We ran r2SCAN meta-GGA on Pd<sub>5</sub>Zn<sub>2</sub> [C2/c, monoclinic] and found that its occupation n_4d per Pd atom is 9.5, its occupied Pd 4d band center relative to the Fermi level is -2.54 eV, its occupation n_3d per Zn atom is 10 and its occupied Zn 3d band center relative to the Fermi level is -7.01 eV.

When AgIn<sub>2</sub>AsSe<sub>2</sub> [I-4m2, tetragonal] is calculated with r2SCAN+rVV10, the average QTAIM charge of Ag is 0.32 e, the average QTAIM charge of In is 0.99 e, the average QTAIM charge of As is -0.83 e and the average QTAIM charge of Se is -0.74 e.

When CsK2Fe3(P2O7)2Cl [P-1] is calculated with r2SCAN+U, the volume is 15 A^3/atom. Measurements on CsK2Fe3(P2O7)2Cl (P-1) find a volume of 14.91 Å³/atom (293 K, diffraction).

We ran r2SCAN meta-GGA on CuAu<sub>5</sub>Si [P4/mmm, tetragonal] and found that its absorption cross section per particle volume (C<sub>abs</sub>/V) for a small sphere immersed in water, 400 to 700 nm is 24 μm²/μm³ and its absorption cross section per particle volume (C<sub>abs</sub>/V) for a small sphere immersed in water, 700 to 1350 nm is 2.5 μm²/μm³.